[GGA-PBEsol] anti-ReO3 Cu₃N, +2.4% biaxial strain in the (110) plane, other dimensions held (remark: without LO-TO splitting): highest zone-center phonon frequency = 635 cm⁻¹ [measured: Cu3N (cubic anti-ReO3, Pm-3m): highest zone-centre phonon = 629.1 cm⁻¹ (film, FTIR reflectivity and transmissivity)]
[BEEF-vdW] KScTe₂ (potassium scandium telluride) in P6₃/mmc: formation energy = -1.26 eV per atom
[GGA-PBEsol] Rb₂AuAs (rubidium gold arsenide) in Cmcm: transverse speed of sound in a polycrystal = 1.203 km/s, elastic Debye temperature = 126.6 K
[GGA-PBEsol] Cs₂HgPo₂ in C2/m, +1.5% uniaxial strain along [001], other dimensions held: mean electronic relative permittivity = 5.936
[DD-r²SCANH] MgSiO₃ post-perovskite in Cmcm, +2% uniaxial strain along [010], other dimensions held: calculated smallest direct gap = 8.729 eV [measured: unstrained MgSiO3 (enstatite, Pbca): band gap = 8.8 eV (300 K, normal-incidence specular reflectance)]
[HSE06] YScV₂O₈ (yttrium scandium vanadium oxide) in I4̄, -0.75% biaxial strain in the (001) plane: calculated smallest direct gap = 4.163 eV
[optPBE-vdW] Bi2Sb2SSeTe4 in Cm, +2% uniaxial strain along [001], other dimensions held: energy relative to the unstrained cell = 2.520 meV/atom, uniaxial stress, positive in tension = 1.220 GPa
[HSE06] Co₂HfSi₂ (cobalt hafnium silicide) in I4/mmm, -1% biaxial strain in the (110) plane: volume = 12.8 Å³ per atom
[r²SCAN] Ag₂PbSTe₂ in Cmc2₁: formation energy = -0.12 eV per atom
[LDA] Cs4Pt2S2TeSe in Cm: hole mass (harmonic mean over directions) = 0.867 m_e, shear modulus (Hill average) = 12.24 GPa, Young's modulus (Hill average) = 32.90 GPa, highest zone-centre vibration of the computed cell = 319.7 cm⁻¹, Poisson's ratio (Hill average) = 0.344, longitudinal speed of sound in a polycrystal = 2.778 km/s
[LDA] Ba₄AlGa₃O₁₀ (barium aluminum gallium oxide) in Fmm2: mean electron effective mass = 0.20 electron masses
[GGA-PBEsol] Be₂SnSiP₄ in I4̄ (remark: without LO-TO splitting): highest zone-center phonon frequency = 620 cm⁻¹
[r²SCANh] B₄PAs₂Sb in R3m, -0.5% biaxial strain in the (11-20) plane: volume = 14.0 Å³ per atom
[r²SCAN] Ta₂Fe₂MoNi intermetallic in C2/m: density of states within about 0.4 eV of the Fermi level = 0.971 states/eV per atom, spin polarisation near the Fermi level = 8.91 %, highest zone-centre vibration of the computed cell = 355.4 cm⁻¹, largest spin moment on one atom = 1.659 μB, energy of mixing from Ta2Fe3Ni and Ta2Mo3Ni in the R-3m structure = 56.95 meV/atom
[r²SCAN+SOC] Y₂PtAu intermetallic in Amm2: formation energy = -1.18 eV per atom
[CHGNet 0.3.0 (machine-learned potential)] Zn₂Cd₄SeTe₅ in P3m1, -1.5% biaxial strain in the (0001) plane (remark: without LO-TO splitting): highest zone-center phonon frequency = 153 cm⁻¹